Calculated properties

1. GaNaGeO<sub>4</sub> in I-4: MACE-MPA-0 (machine-learned potential) bulk modulus B<sub>0</sub> 48 GPa
2. CuLa<sub>2</sub>Sr in P4mm: PBEsol bulk modulus B<sub>0</sub> 28 GPa
3. NaN3 in R-3m: SevenNet-0 (machine-learned potential) bulk modulus B<sub>0</sub> 27 GPa [experiment: NaN3 (C2/m): bulk modulus = 17.56 GPa (equation of state)]
4. marcasite-type OsSb<sub>2</sub>: r2SCAN bulk modulus B<sub>0</sub> 141 GPa
5. SnInAg<sub>10</sub> in C2/m: PBEsol bulk modulus B<sub>0</sub> 108 GPa
6. SnPbAgNaCl<sub>6</sub> in R3: PBEsol bulk modulus B<sub>0</sub> 26 GPa
7. InPb<sub>3</sub>O in Pm-3m: LDA+U bulk modulus B<sub>0</sub> 68 GPa
8. RhPtMo<sub>2</sub> in P4/mmm: PET-MAD-S 1.6 (machine-learned potential) bulk modulus B<sub>0</sub> 249 GPa
9. AlGa<sub>3</sub>In<sub>2</sub>N<sub>6</sub> in P3m1: PET-MAD-S 1.6 (machine-learned potential) bulk modulus B<sub>0</sub> 172 GPa
10. Ag<sub>2</sub>CuTa<sub>4</sub> in Cmmm: PET-OMat-S (machine-learned potential) bulk modulus B<sub>0</sub> 172 GPa
11. CaSn2S3 in I4/mmm: vdW-DF3-opt2 bulk modulus B<sub>0</sub> 58 GPa
12. GaAlRu<sub>2</sub> in P4/mmm: HSE12 bulk modulus B<sub>0</sub> 234 GPa